Computed values

r2SCAN run on MnCuAl2 (space group #139) finished: ω_p,mid/ω_p,max (principal values) = 1, flat-surface solar absorptance = 40 %, luminous transmittance in daylight (200 nm film) = 0.00 %, plasmonic figure of merit −ε′/ε″ at 555 nm = 0.04, reflectance at 555 nm = 59 %, polarization-dependent reflectance difference (555 nm) = 15 points
r2SCAN, harmonic run on Sr2Pt8P (space group #38) finished: maximum phonon frequency (r2SCAN) = 442 cm^-1, lowest r2SCAN phonon frequency at zone-boundary points q = G/2 (negative if imaginary) = 32 cm^-1, upper edge divided by lower edge of the lowest-frequency gap in the r2SCAN phonon spectrum (set to 1 without a gap) = 1.09, one-dimensional root-mean-square displacement of platinum at 0 K from r2SCAN = 0.03046 Å, r²SCAN average force constant of platinum = 176 N/m, one-dimensional root-mean-square displacement of platinum at 298 K from r2SCAN = 0.073 Å
r2SCAN run on LaIrPO (space group #129) finished: net spin moment = 0.00 Bohr magnetons per atom
PBEsol, from the optical spectrum run on Nd2IrAg (space group #11), wavelength: 350, thickness: 10 finished: plasma frequency of the conduction electrons = 3.70 eV
r2SCAN run on CuBe2GaTe4 (space group #121), (102) surface plane finished: surface energy per unit area = 0.41 J/m²
r2SCAN run on Dy3GaS6 (space group #36) finished: bulk elastic modulus = 71 GPa
r2SCAN run on BaFe2As2 (space group #139) finished: shear modulus = 36 GPa, modulus of elasticity in tension = 90 GPa
Boltzmann equation in r2SCAN+U run on NaVO2 (space group R-3m), temperature: 300 finished: mean phonon Γ/ω (r2SCAN+U, 300 K) = 2.0 %, relative contribution of phonon coherences to the lattice thermal conductivity at room temperature (BTE, r2SCAN+U) = 2.27 %
r2SCAN run on SrZr3N4 (space group #166), (01-15) surface plane finished: electron work function = 2.85 eV
HSE06+D3 run on ilmenite NaBiO3 (space group R-3) finished: computed bandgap energy = 2.92 eV [experiment: band gap = 2.6 eV]
r2SCAN run on CaAgVO4 (space group #62) finished: computed bandgap energy = 2.51 eV
r2SCAN run on La3RuAg (space group #62) finished: r2SCAN pairing gap variation over the Fermi surface, with spin-orbit correction if any = 24 %, clean-limit London penetration depth (r2SCAN, with any spin-orbit correction) = 120 nm, clean-limit coherence length (r2SCAN, with any SOC correction) = 74 nm, λ_ep⟨(ħω)²⟩ in r²SCAN, including any correction for spin–orbit coupling = 54 meV², electron-phonon-coupling-weighted log-average phonon energy = 6.4 meV
r2SCAN run on EuGd3S4 (space group R-3m), temperature: 300 finished: 4-phonon to total scattering rate ratio for heat-carrying modes (phonon BTE, r2SCAN, 300 K) = 35.2 %, phonon mean-free-path at a normalised accumulated thermal conductivity of 0.5 at room temperature (Peierls–Boltzmann equation, r²SCAN) = 497.4 nm
r2SCAN run on Mn12Fe17 (space group #217) finished: bulk elastic modulus = 115 GPa
G0W0 with spin-orbit coupling run on BaZr(BO3)2 (space group #167) finished: computed bandgap energy = 7.15 eV
HSE06 run on Sm3AlO6 (space group #36) (remark: 4f levels left out) finished: computed bandgap energy = 5.83 eV
r2SCAN run on YZr2N2 (space group Immm), (001) surface finished: surface energy per unit area = 1.68 J/m²
HSE06+D3 run on β-Al2TiO5 (space group #63) finished: computed bandgap energy = 4.85 eV
r2SCAN+rVV10 run on Na6GaGe2 (space group C2/m), (100) surface finished: surface energy per unit area = 0.19 J/m²
Boltzmann equation in r2SCAN, with W's mass set to 96 run on YWN2 (space group #62), temperature: 300, mass of: W, mass: 96.0 (remark: without scattering by electrons; metallic, and in good metals electrons carry most of the heat; the lattice part leaves out scattering by electrons, so may be too high) finished: r2SCAN Boltzmann-transport lattice thermal conductivity κ_lat at room temperature, averaged over x, y and z, with the mass of one element artificially changed = 27.25 W m-1 K-1, phonon thermal conductivity κ_ph in the highest-κ direction at room temperature, from the Boltzmann equation with r2SCAN and a modified mass for one element = 35.83 W m-1 K-1, smallest principal component of the lattice thermal conductivity tensor at room temperature from the Boltzmann transport equation with r²SCAN and a modified mass for one element = 21.42 W m-1 K-1, κ_lat anisotropy ratio (max/min) at room temperature from the r2SCAN phonon BTE with mass substitution on a single element = 1.67, isotopically pure average lattice thermal conductivity at room temperature (r2SCAN, BTE, one element's mass changed) = 27.46 W m-1 K-1, BTE-calculated LTC along the a axis at room temperature using r2SCAN with one element assigned a different mass = 24.49 W m-1 K-1
derived from AMSET without the carriers' screening of phonons (r2SCAN's bands fitted to HSE06's, with spin-orbit coupling), and from the phonons' Boltzmann equation (r2SCAN+rVV10) run on ordered Hg0.2Cd0.8Te (space group #160) finished: peak p-type ZT at 600 K with the lattice thermal conductivity scaled from 300 K = 0.443
r2SCAN run on TiWB2 (space group #38) finished: ρ(300 K) = 12.5 μΩ-cm
r2SCAN+rVV10 run on wurtzite-derived Mg2SbN3 finished: crystal density = 4.38 g/cc, energy relative to the most stable decomposition products = 28 meV atom⁻¹, atomization energy per atom = 4.05 eV/atom
r2SCAN, for the best-conducting or the mean polarisation run on RhCuGa2 (space group #67) finished: photon energy at which the interband ε_2 reaches 1 for the best-conducting or the mean polarization = 0.34 eV
r2SCAN+rVV10 run on ordered ZnSnAs1.5P0.5 (space group #5) finished: phononic thermal conductivity κ_ph parallel to the crystallographic a axis at room temperature from the BTE at the r2SCAN level = 18.81 W m-1 K-1, κ_ph(300 K) parallel to b from the Peierls–Boltzmann equation at the r²SCAN level = 18.72 W m-1 K-1, c-axis phonon thermal conductivity κ_ph at room temperature (Boltzmann transport equation, r²SCAN meta-GGA) = 17.57 W m-1 K-1, phonon mean-free-path at a normalised accumulated thermal conductivity of 0.5 at room temperature (Peierls–Boltzmann equation, r²SCAN) = 335.2 nm, isotropic average of the lattice thermal conductivity tensor at room temperature without isotopic disorder (phonon Boltzmann equation, r2SCAN meta-GGA) = 19.08 W m-1 K-1, 4-phonon to total scattering rate ratio for heat-carrying modes (phonon BTE, r2SCAN, 300 K) = 9.9 % [experiment: ZnSnAs1.5P0.5 (alloy, I-42d): thermal conductivity = 2.8 W/(m K) (300 K, flash thermal diffusivity)]
OFR2 run on L10 NiPt (space group #123) finished: ΔE_f = -0.10 eV/atom [experiment: Pt0.5Ni0.5 (alloy, Fm-3m): formation enthalpy = -9.264 kJ/mol (298 K, solid solution, from solid Pt and Ni)]
r2SCAN run on Nb4SiC3 (space group #194) finished: rms Fermi velocity = 4.50 10⁵ m/s, ω_p,a = 3.76 eV, plasma energy along the b direction = 3.76 eV, Drude plasma frequency for E ∥ c = 5.08 eV
HSE06 run on Ag2BeSnTe4 (space group #82) finished: computed smallest direct band-gap energy E_g,dir = 1.19 eV
r2SCAN run on MnFe6Sn (space group #65), (110) surface plane finished: surface energy per unit area = 1.66 J/m²
r2SCAN, with independent particles run on YCu4Al2 (space group #139) finished: imaginary refractive index k of the film at 248 nm = 2.32, index of refraction of the film at 248 nm = 1.32
r2SCAN run on Sc3Bi2Se (space group #71) finished: volume per atom = 24.9 Å3/atom
r2SCAN+rVV10 run on Dy2MgTiO6 (space group P21/c) finished: ΔE_f = -3.69 eV/atom